| Compound | Symmetry | Case | Theory | Remark | Highest optical phonon frequency at Γ [cm⁻¹] | expt. |
|---|---|---|---|---|---|---|
| TiSi | Cmmm | under uniaxial strain of +0.5% in the [001] direction | SG4 | without LO-TO splitting | 365 | - |
| Hg4SnS4Te | R3m | - | MACE-MPA-0 (machine-learned potential) | without LO-TO splitting | 196 | - |
| LaSO | Cmce | applied [100]–[001] shear of +3.6% | PBEsol | without LO-TO splitting | 502 | unstrained LaSO (Cmce): highest zone-centre phonon 498 cm⁻¹ (powder, Raman) |
| Ni5Au | P4/mmm | - | PET-OMat-S (machine-learned potential) | without LO-TO splitting | 268 | - |
| LiSbO2 | P21/m | - | MACE-MPA-0+D3(BJ) (machine-learned potential) | doubtful: it relaxed to a cell whose proportions differ from the given one's by over 8%; without LO-TO splitting | 689 | - |
| InGaAl8As4P6 | Pm | - | PBEsol | without LO-TO splitting | 449 | - |
| C3GeSi10 | R3m | - | SevenNet-l3i5 (machine-learned potential) | without LO-TO splitting | 1089 | - |
| YZnAl | Imm2 | - | PET-MAD-S 1.6 (machine-learned potential) | without LO-TO splitting | 290 | - |
| Cu3AgCd2Si2Se4Te4 | C2 | - | MACE-MPA-0 (machine-learned potential) | without LO-TO splitting | 349 | - |
| V2CTe | P63/mmc | - | PBEsol | without LO-TO splitting | 645 | - |
| MgCo2BiO6 | R3 | - | PET-OMat-S (machine-learned potential) | without LO-TO splitting | 538 | - |
| Y4CoPtPd | P2/m | - | SevenNet-l3i5 (machine-learned potential) | without LO-TO splitting | 177 | - |
| Cs2MgI4 | P21/m | - | r2SCAN | without LO-TO splitting | 278 | - |
| HfMo4N4 | I4/m | - | PET-OMat-S (machine-learned potential) | without LO-TO splitting | 586 | - |
| Zn3HgSe4 | Pmm2 | - | PBEsol | without LO-TO splitting | 221 | - |
| rock-salt NaCl | Fm-3m | under biaxial strain of +1.5% in the (110) plane | PBEsol | without LO-TO splitting | 166 | NaCl (Fm-3m): highest zone-centre phonon 164 cm⁻¹ (film, far-infrared transmission) |